DFT results

| Crystal | Space group | Theory | Result | experiment |
|---|---|---|---|---|
| chalcopyrite CuAlS₂ | - | DFT (PBEsol) | volume 18 Å³/atom | volume 18.57 Å³/atom (diffraction) |
| ScTaO4 | P-4m2 | r2SCAN meta-GGA | density 7.587 g/cm³; mean distance to the nearest neighbour 2.017 Å; lattice constant a 3.497 Å; lattice constant c 5.189 Å; mean distance from the Sc site to its 4 nearest neighbours 2.056 Å | - |